With SCAN, we obtain for monoclinic Y2Sc2GaN5 in No. 12 (at the lattice parameters of Y2Sc2InN5) an electron effective mass of 0.35 electron masses.

With rev-vdW-DF2, we obtain for trigonal WMoS2Se2 in No. 156 ((0001) biaxial strain, ε = -2.4%) a volume of 18.7 Å³ per atom.

Calculations on IrAgCuIn in Pmmm with PBEsol yield a density of states within about 0.2 eV of the Fermi level of 0.272 states/eV per atom and a mean Fermi velocity of 6.790 10⁵ m/s.

Calculations on hexagonal Cu6ZnGe in No. 187 ((0001) biaxial strain, ε = +0.8%) with PBEsol yield a strain normal to the (0001) plane of -0.567 %.

With GFN1-xTB (tight binding), we obtain for monoclinic SnSi3CGe3 in No. 8 ((001) biaxial strain, ε = +1.5%) a volume of 20.8 Å³ per atom.

With r2SCAN, we obtain for monoclinic ScMn4B3O10 in No. 8 a magnetic moment of 0.00 μB per atom.

Calculations on triclinic SiPCl in No. 1 (+1.6% strain along the [001] axis, no transverse cell relaxation) with r²SCAN+D3(BJ) yield a calculated smallest direct gap of 1.037 eV.

With PBEsol, we obtain for hexagonal Nb3AlC2 in No. 194 (-1.5% axial strain in the [0001] direction) a lattice constant a of 3.110 Å, a lattice constant c of 18.77 Å, a density of 6.966 g/cm³, a mean distance to the nearest neighbour of 2.281 Å, a shortest distance from C to its first shell of neighbours of 2.160 Å and a longest distance from C to its first shell of neighbours of 2.219 Å.

Calculations on monoclinic Cd3Se4 in No. 12 with MACE-MPA-0 (machine-learned potential) yield a lowest optical phonon at the zone centre (negative if imaginary) of 31.36 cm⁻¹.

With PET-OMat-S (machine-learned potential), we obtain for stannite-type Cu2ZnGeTe4 ((001) biaxial strain, ε = +2.4%) an energy relative to the unstrained cell of 5.701 meV/atom and a mean in-plane stress, positive in tension of 1.285 GPa.

With PBEsol, we obtain for monoclinic NbWAs2P2 in No. 8 (+3% axial strain in the [001] direction) a density of states within about 0.2 eV of the Fermi level of 0.406 states/eV per atom, an energy relative to the unstrained cell of 9.734 meV/atom and a uniaxial stress, positive in tension of 6.558 GPa.

Calculations on CdZn3S4 in P3m1 (-0.75% biaxial strain in the (10-10) plane) with PBE yield a lattice constant c of 12.86 Å, a density of 4.242 g/cm³, a mean distance to the nearest neighbour of 2.369 Å, a shortest distance from Zn to its first shell of neighbours of 2.340 Å, a longest distance from Zn to its first shell of neighbours of 2.388 Å and a strain normal to the (10-10) plane of 0.659 %.

With PBEsol, we obtain for triclinic SiO2 in No. 1 ((001) biaxial strain, ε = -1.2%) a volume of 17.0 Å³ per atom. Experiment gives unstrained SiO2 (P1) a volume of 14.74 Å³/atom (diffraction).

With GW (G0W0@PBE), we obtain for orthorhombic ordered AlP0.5As0.5 in No. 31 a calculated smallest direct gap of 2.073 eV.

Calculations on monoclinic IrAgCu4 in No. 6 with PBE yield a calculated band gap of 0.00 eV.

With MACE-MPA-0 (machine-learned potential), we obtain for tetragonal CaAl2HfO6 in No. 123 a volume of 10.0 Å³ per atom.

Calculations on trigonal YGdO3 in No. 156 with HSE03 (remark: doubtful: the k-points may have missed a band edge, or a crossing of bands) yield a calculated band gap of 5.53 eV.

With PBE, we obtain for rutile FeF2 in P42/mnm (+2% uniaxial strain along [100]) a lattice constant c of 3.333 Å, a density of 4.154 g/cm³, a mean distance to the nearest neighbour of 2.001 Å, a shortest distance from F to its first shell of neighbours of 2.001 Å, a longest distance from F to its first shell of neighbours of 2.147 Å and a mean transverse strain of -0.817 %. When unstrained FeF2 (rutile, P42/mnm) is measured, a = 4.697, c = 3.309 Å and the density is 4.28 g/cm³.

Calculations on trigonal TaWSe2Te2 in No. 156 ((0001) biaxial strain, ε = +2%) with rev-vdW-DF2 yield a lattice constant a of 3.557 Å, a lattice constant c of 13.42 Å, a density of 8.782 g/cm³, a mean distance to the nearest neighbour of 2.658 Å, a shortest distance from W to its first shell of neighbours of 2.591 Å and a longest distance from W to its first shell of neighbours of 2.751 Å.

Calculations on Al2ScIn3N6 in C2 with LDA (remark: doubtful: it includes the strain energy of another functional's geometry) yield a formation energy of -0.98 eV per atom.

Calculations on CoCu2Ag3In6 in P2/m with PET-OMat-S (machine-learned potential) yield a shear modulus (Hill average) of 20.76 GPa, a Young's modulus (Hill average) of 56.64 GPa, a Poisson's ratio (Hill average) of 0.364, a longitudinal speed of sound in a polycrystal of 3.506 km/s, a transverse speed of sound in a polycrystal of 1.621 km/s and an elastic Debye temperature of 197.1 K.

With r2SCAN, we obtain for monoclinic TiRuNi2Si8 in No. 10 (P = 4 GPa) a lattice constant a of 6.198 Å, a lattice constant b of 3.740 Å, a lattice constant c of 7.447 Å, a density of 4.893 g/cm³ and a mean distance to the nearest neighbour of 2.322 Å.

Calculations on trigonal Ti2MoN3 in No. 164 with LDA yield a calculated band gap of 0.00 eV.

Calculations on cubic Cd2SnSiO6 in No. 225 with PBEsol yield a density of 7.173 g/cm³, a mean distance to the nearest neighbour of 1.979 Å, a lattice constant a of 7.566 Å and a mean distance from the Sn site to its 6 nearest neighbours of 2.007 Å.

Calculations on trigonal ordered Ge0.25Si0.75 in No. 156 (P = 8 GPa) with PBEsol yield a volume of 19.2 Å³ per atom.

With r2SCAN, we obtain for trigonal GeSc3SbS7 in No. 156 a hole mass (harmonic mean over directions) of 0.628 m_e.

With PBEsol, we obtain for orthorhombic CrNb2CN2 in No. 71 ((001) biaxial strain, ε = +1.2%) a lattice constant a of 3.101 Å, a lattice constant b of 4.334 Å, a lattice constant c of 9.108 Å, a density of 7.539 g/cm³, a mean distance to the nearest neighbour of 2.121 Å and a shortest distance from N to its first shell of neighbours of 2.103 Å.

With PW91, we obtain for cubic K3MoI6 in No. 225 a magnetic moment of 0.30 μB per atom.

With PET-MAD-S 1.6+D3(BJ) (machine-learned potential), we obtain for cubic PbGeSi4N8 in No. 216 a shear modulus (Hill average) of 156.8 GPa, a Young's modulus (Hill average) of 389.6 GPa, an elastic constant C11 of 372.7 GPa, an elastic constant C12 of 191.2 GPa, an elastic constant C44 of 226.2 GPa and a Poisson's ratio (Hill average) of 0.242.

Calculations on a 2D form of ZrSnS2Se2 (strained -1% along both in-plane axes) with r2SCAN yield an ionization energy of 6.47 eV.

Calculations on orthorhombic BiNbTe4 in No. 74 ((010) biaxial strain, ε = +1%) with optB88-vdW yield an energy relative to the unstrained cell of 0.905 meV/atom and a mean in-plane stress, positive in tension of 0.417 GPa.

With WC, we obtain for cubic Sr2HfPbO6 in No. 225 an electron effective mass of 0.31 electron masses.